{"formula": "cubic SrCl2", "measured": "volume 28.23 Å³/atom (diffraction)", "xc": "DFT (PBE)", "volume [Å³ per atom]": 29.0}
{"formula": "Fe2Mo3O8", "sg": "P63mc", "measured": "volume 11.20 Å³/atom (diffraction)", "xc": "r2SCANh", "volume [Å³ per atom]": 11.1}
{"formula": "BaSO4", "sg": "Pnma", "measured": "volume 14.46 Å³/atom (diffraction)", "xc": "r2SCAN+D3", "volume [Å³ per atom]": 14.3}
{"formula": "cubic perovskite SrTiO3", "measured": "volume 11.85 Å³/atom (diffraction)", "xc": "DFT (r2SCAN)", "volume [Å³ per atom]": 12.0}